How well do first-principles methods describe Rb2KInF6 (Fm-3m)?

### Volume
| source | value | notes |
|---|---|---|
| r²SCAN | 18.99 Å³/atom | calculated |
| MACE-MPA-0 (machine-learned potential) | 20.13 Å³/atom | calculated |
| GGA-PBEsol | 18.91 Å³/atom | calculated |
| PET-OMat-S (machine-learned potential) | 20.1 Å³/atom | calculated |
| GGA-PBE | 20.12 Å³/atom | calculated |
| SevenNet-l3i5 (machine-learned potential) | 20.15 Å³/atom | calculated |
| PET-MAD-S 1.6 (machine-learned potential) | 18.97 Å³/atom | calculated |
| PBE0 | 19.48 Å³/atom | calculated |
| WC | 19.16 Å³/atom | calculated |
| HSE | 19.5 Å³/atom | calculated |
| expt. | 18.78 Å³/atom | 298 K, diffraction |

### Lattice constant a
| source | value | notes |
|---|---|---|
| GGA-PBEsol | 9.123 Å | calculated |
| r²SCAN | 9.126 Å | calculated |
| expt. | 9.091 Å | 298 K, diffraction |
| expt. | 9.091 Å | 298 K, X-ray powder diffraction |

### Highest zone-center phonon (calculated without LO-TO splitting)
| source | value | notes |
|---|---|---|
| HSE | 515 cm⁻¹ | calculated |
| expt. | 507 cm⁻¹ | Raman scattering |